With DFT (PBE), we obtain for the (100) surface plane of tetragonal BiCuOTe (#129) (8.1 Å thick) a theoretical smallest valence-to-conduction band gap at the same k-point of 0.269 eV.

As measured, BN (hexagonal (h-BN), P63/mmc) has a smallest direct gap of 6.45 eV (film, doped, 300 K, photocurrent excitation spectroscopy). With hybrid DFT (HSE06), we obtain for a sheet of BN (P-6m2) (1 layer) a theoretical smallest valence-to-conduction band gap at the same k-point of 6.123 eV.

In experiments on bulk O2Sn (tetragonal, P42/mnm), the band gap is 3.6 eV. With HSE06@PBE, we obtain for the (100) surface plane of rutile O2Sn (#136) (9.5 Å thick) a theoretical smallest valence-to-conduction band gap at the same k-point of 3.152 eV.

Calculations on a nanosheet of monoclinic Hf3Se8Zr (#10) (2-layer) with hybrid DFT (HSE06) yield a theoretical smallest valence-to-conduction band gap at the same k-point of 1.055 eV.

Calculations on monoclinic GeSi (#12) with PBE0@PBE yield a theoretical smallest valence-to-conduction band gap at the same k-point of 2.045 eV.

Experimentally, LiCl (Fm-3m) has a band gap of 9.5 eV (approximate, exciton absorption not clearly separated, optical absorption). Calculations on rock-salt LiCl (Fm-3m) with revTPSS yield a theoretical smallest valence-to-conduction band gap at the same k-point of 6.686 eV.

Calculations on the (11-20) surface plane of trigonal AlAs2In2Sb (#156) (4.4 Å thick) with hybrid DFT (HSE06) yield a theoretical smallest valence-to-conduction band gap at the same k-point of 2.243 eV.

With DFT (PBEsol), we obtain for the (11-20) surface plane of hexagonal C2HfSi (#186) (6.7 Å thick) a theoretical smallest valence-to-conduction band gap at the same k-point of 1.040 eV.

With HSE06@PBE, we obtain for the (010) surface plane of monoclinic AsPSnZn (#9) (12.2 Å thick) a theoretical smallest valence-to-conduction band gap at the same k-point of 1.391 eV.

With SCAN, we obtain for the (010) surface plane of monoclinic Ge3SSeTe (#8) (7.9 Å thick) a theoretical smallest valence-to-conduction band gap at the same k-point of 0.925 eV.

When bulk ZnGeN2 (Pna21) is measured, the band gap is 3.2 eV. Calculations on the (010) surface of ZnGeN2 (P21/c) (9.6 Å film) with RPBE yield a theoretical smallest valence-to-conduction band gap at the same k-point of 1.694 eV.

When O2Ti (P42/mnm) is measured, the smallest direct gap is 3.2 eV (rutile). Calculations on rutile O2Ti with hybrid DFT (HSE06) yield a theoretical smallest valence-to-conduction band gap at the same k-point of 3.360 eV.

When AlGaO3 (alloy, R-3c) is measured, the band gap is 6.45 eV (film, XPS energy-loss onset). With DFT (PBEsol), we obtain for rhombohedral AlGaO3 (#160) a theoretical smallest valence-to-conduction band gap at the same k-point of 1.914 eV.

With hybrid DFT (HSE06), we obtain for the (11-20) surface of hexagonal-diamond Ge (P63/mmc) (10.0 Å film, hydrogen-capped) a theoretical smallest valence-to-conduction band gap at the same k-point of 1.982 eV.

With HSE06@PBE, we obtain for monoclinic Bi3SbTe6 (#8) a theoretical smallest valence-to-conduction band gap at the same k-point of 0.433 eV.

With DFT (PBE), we obtain for Al3PAs2 (I-4m2) a theoretical smallest valence-to-conduction band gap at the same k-point of 1.840 eV.